With DFT-r2SCAN, we obtain for a neutral S vacancy (site 2 of 2) in orthorhombic LiHS (space group Pmc21, no. 26) (24-atom supercell) an average outward displacement of the defect's nearest neighbors of -1.472 Å and a maximum host-atom displacement of 1.472 Å.
Calculations on GaAs with DFT-PBEsol yield a theoretical bandgap of 0.4 eV. As measured, it has a band gap of 1.42 eV (zincblende, 298 K).
With SevenNet-l3i5 (machine-learned potential), we obtain for a neutral Zn vacancy in tetragonal Cu2ZnPbS4 (space group I-4, no. 82) (32-atom cell, chemical potentials of the pure elements) a formation enthalpy of 2.6 eV.
With DFT-PBEsol, we obtain for the (110) surface of IrPtCoAl3 (space group P4mm) (6.1 Å film) a work function of 5.0 eV.
Calculations on rhombohedral ordered GaSe0.5S0.5 (space group R3m, no. 160) with rev-vdW-DF2 (remark: doubtful: it includes the strain energy of another functional's geometry) yield a formation energy per atom of -0.7 eV atom⁻¹.
With DFT-PBEsol, we obtain for anatase TiO2 (110) (space group I41/amd, no. 141) (t_film = 6.7 Å) an average nearest-neighbor distance of 1.842 Å, a distance between the top and bottom atomic planes of the slab of 5.575 Å and a min. internuclear distance of 1.782 Å.
Calculations on a 2D sheet of monoclinic Sb2STe2 (space group C2/m, no. 12) (1 monolayer) with PBE+D3(BJ) yield an average nearest-neighbor distance of 2.722 Å, a thickness between the outermost atoms of 7.131 Å, a unit-cell parameter a of 4.096 Å and a unit cell dimension b of 14.42 Å.
Calculations on a neutral Hf vacancy in hexagonal HfMoN2 (space group P-6m2, no. 187) (32-atom supercell) with MS2 yield a mean density of states in a window of roughly ±0.4 eV centred on EF of 0.515 states/eV per atom.
With DFT-HSE06, we obtain for a neutral Sn antisite on the Se site in a sheet of SnSe2 (supercell of 36 atoms at an in-plane biaxial strain of +1.5%) (remark: doubtful) an E_vac − E_CBM of 4.9 eV.
With DFT-r2SCAN, we obtain for Ti3TaNbRu5 (space group Pm) a theoretical bandgap of 0.0 eV.
With r2SCAN+rVV10, we obtain for a 2D sheet of rhombohedral TiCrI6 (space group R3, no. 146) (1 monolayer) a net spin moment of 0.5 Bohr magnetons per atom.
With DFT-PBEsol, we obtain for orthorhombic FeCoB2 (100) (space group Pmn21, no. 31) (t_film = 7.5 Å) a work function of 5.1 eV.
Calculations on Hg at the Cu position (site 1 of 2) in monoclinic Cu4InGa3O8 (space group P2/m, no. 10) (1 out of 8) with PET-OMat-S (machine-learned potential) yield an energy of substitution of 1.5 eV.
With DFT-r2SCAN, we obtain for orthorhombic Hf2TiCN2 (010) (space group Imm2, no. 44) (t_film = 4.5 Å) (remark: doubtful: it includes the strain energy of another functional's geometry) a surface formation energy of 1.8 J m⁻².
Calculations on a film with its surfaces parallel to the (11-20) planes of MoC (thickness of about 7 Å, with substitution of the outermost C by Si) with DFT (LDA) yield a work function of 5.0 eV.
Calculations on zinc-blende BP with DFT-HSE06 yield a theoretical bandgap of 2.0 eV. When it is measured, the band gap is 2.0 eV (300 K).